First-principles data

Na8Al4Ta3NbO20 in P21/m by r²SCAN (remark: without LO-TO splitting) => highest optical phonon frequency at Γ 925 cm^-1
AuBa₂P in Fm3̄m, No. 225 by r²SCAN+rVV10 => ΔH_f -1.06 eV atom⁻¹
AlGaN₂ in P3m1, No. 156 by r²SCAN+rVV10 => density 4.77 g cm⁻³, ΔE vs. competing phases 8 meV atom⁻¹, cohesive energy E_c 5.28 eV atom⁻¹
MgAl₂S₄ (magnesium thioaluminate) in Cmcm, No. 63 by r²SCAN, at 300 K with vibrations => V(300 K) from r2SCAN with phonon contributions 23.08 Å³ per atom [expt.: MgAl2S4 (Pnma): volume = 19.10 Å³/atom (diffraction)]
NbGaSi in Fdd2, spin-orbit: if heavy by r²SCAN => ρ(300 K) for 8 nm × 8 nm wire (r2SCAN, SOC-corrected where applicable) 36.1 uOhm cm
AlAsGe in Imm2, No. 44 by HSE06 => theoretical E_g 1.30 eV
Cd4ZnSe5 in R3m by r²SCAN with independent particles and HSE06's gap, where absorption reaches 1 per μm => E(α = 1 μm⁻¹) 1.62 eV
AlNa₃Nb₂O₆ in R3̄m, No. 166 by HSE06 => theoretical E_g 2.49 eV